Q: What does r2SCAN meta-GGA give for Pb1 Si1 Tm3 [Pm-3m]?
A: The density of electronic states g(E) within roughly 0.2 eV on either side of the Fermi level is 2.873 states/eV per atom, the spin polarisation near the Fermi level is -95.13 % and the highest spin magnetic moment among all atomic sites is 1.573 μ_B.

Task: estimate the WC result for Cr1 Se4 Zn3 [P-43m] (no spin) (remark: doubtful: it includes the strain energy of another functional's geometry).
Answer: total energy with respect to the ferromagnetically initialized calculation 1625 meV per Cr atom

Task: estimate the r2SCAN meta-GGA result for Co1 Gd1 Pb5 [P4/mmm] (+2% biaxial strain in the (001) plane, other dimensions held) (remark: doubtful).
Answer: spin polarisation near the Fermi level -29.70 %

Q: What does PET-OMat-S (machine-learned potential) give for Ag3 Al1 Mn2 [P4mm]?
A: The volume is 16.1 Å^3/atom.

Q: What does r2SCAN meta-GGA give for MnPd2Pt9 [P4/mmm]?
A: The volume is 15.1 Å^3/atom.

Q: What does rVV10 give for C10H6Ga2F4N4 [C2/m] (+1.5% uniaxial strain along [001])?
A: The volume is 11.8 Å^3/atom.

Task: estimate the BLYP result for copper(I) cyanide (CuCN) [P6mm] (+1.2% biaxial strain in the (11-20) plane) (remark: doubtful: it relaxed to a cell whose proportions differ from the given one's by over 8%).
Answer: volume 19.8 Å^3/atom

Q: What does TASK give for Cr1 Mn2 Pd1 [Fm-3m]?
A: The net spin moment is 3.12 μB/atom.

Task: estimate the HSE06 hybrid DFT result for SrAg3 [Pmmn].
Answer: theoretical band gap E_g 0.00 eV

Task: estimate the PBEsol+D3(BJ)-ATM result for Ca1 F1 O1 [C2/m] (+3.6% biaxial strain in the (001) plane, other dimensions held).
Answer: E_strained − E_unstrained 20.60 meV per atom and average in-plane stress (tensile positive) 6.634 GPa

Q: What does PET-MAD-S 1.6 (machine-learned potential) give for Ag3 Cd2 Ge2 Li1 S4 Se4 [C2]?
A: The volume is 24.2 Å^3/atom.

Q: What does r2SCAN meta-GGA give for antiperovskite Li3SeH (-0.5% biaxial strain in the (111) plane)?
A: The E_strained − E_unstrained is 0.319 meV per atom and the average in-plane stress (tensile positive) is -0.591 GPa.

Q: What does HSE06 hybrid DFT give for Ba2 Co1 O6 P1 [Fm-3m] (spins alternating (001) planes)?
A: The theoretical band gap E_g is 2.06 eV.

Q: What does r2SCAN meta-GGA give for Ni6InGaN [I-4m2]?
A: The density of electronic states g(E) within roughly 0.4 eV on either side of the Fermi level is 0.597 states/eV per atom.

Task: estimate the DFT (PBEsol) result for α-Fe2O3 [R-3c] (remark: doubtful).
Answer: volume 8.6 Å^3/atom
Measurements on it find a volume of 10.04 Å³/atom (diffraction).

Task: estimate the r2SCAN meta-GGA result for Cu3 Mg2 O6 Sb1 [R-3c] (-0.8% biaxial strain in the (10-10) plane).
Answer: volume 11.7 Å^3/atom

Q: What does r2SCAN-L give for ordered Y3Sc0.5In0.5N4 [P2/m]?
A: The volume is 13.9 Å^3/atom.

Task: estimate the PET-OMat-S (machine-learned potential) result for Co2 Ni5 Pd1 Pt1 [P-1] (P-1 order with 0% unlike pairs).
Answer: relative energy vs. Cm ordering -0.272 meV per atom

Task: estimate the Stillinger-Weber (force field) result for Cd4SeTeS2 [Amm2].
Answer: volume 27.7 Å^3/atom

Task: estimate the DFT (PBEsol) result for Be2 Cd1 S2 Se1 [R3m].
Answer: E_f -0.71 eV per atom

Q: What does HSE06 hybrid DFT give for ordered ZnSi0.25Ge0.75O3 [Cm] (+2% biaxial strain in the (010) plane)?
A: The volume is 14.4 Å^3/atom.

Q: What does PET-MAD-S 1.6 (machine-learned potential) give for Pt5NiPdSi2 [I-4m2] (+1% biaxial strain in the (001) plane, other dimensions held)?
A: The E_strained − E_unstrained is 3.928 meV per atom and the average in-plane stress (tensile positive) is 3.825 GPa.

Task: estimate the AM05 result for Sc2CoGa2 [Amm2].
Answer: density of electronic states g(E) within roughly 0.2 eV on either side of the Fermi level 0.698 states/eV per atom

Q: What does DSH give for Ga2 O6 Sn1 Zn1 [R3] (+3% uniaxial strain along [11-20], other dimensions held)?
A: The theoretical band gap E_g is 4.41 eV.

Q: What does OFR2 give for Cl4 F1 K2 Mn1 [P4/mmm]?
A: The net spin moment is 0.50 μB/atom.

Task: estimate the DFT-LDA result for Al2 Mg1 O6 Si1 [P-3m1] (remark: doubtful: it includes the strain energy of another functional's geometry).
Answer: E_f -3.01 eV per atom

Q: What does DFT (PBEsol) give for Cr1 Hf2 N4 Ti1 [Imma] (Imma order with 46% unlike pairs)?
A: The net spin moment is 0.13 μB/atom.

Task: estimate the HSE06 hybrid DFT result for B1 Fe6 Si2 [P-62m].
Answer: volume 11.0 Å^3/atom

Task: estimate the DFT (PBEsol) result for Ca2 O6 Pd1 Zr1 [Fm-3m] (on the lattice of Ba2ZrPdO6).
Answer: theoretical direct band gap 1.157 eV

Q: What does DFT (PBEsol) give for calcium hydride (CaH2) [Fm-3m]?
A: The volume is 12.9 Å^3/atom.
When CaH2 (Pnma) is measured, the volume is 11.98 Å³/atom (diffraction).

Task: estimate the PET-OMat-S (machine-learned potential) result for Fe1 Ir1 Ni6 [P4/mmm].
Answer: stiffness matrix element C44 124.1 GPa, Poisson's ratio (Hill) 0.302, polycrystalline longitudinal elastic wave velocity v_l 5.365 km/s, isotropic aggregate V_S 2.856 km/s and elastic Debye temperature θ_D 420.8 K

Q: What does DFT (PBEsol) give for Al1 B5 N4 P2 [R3]?
A: The CBM effective mass is 0.79 m0.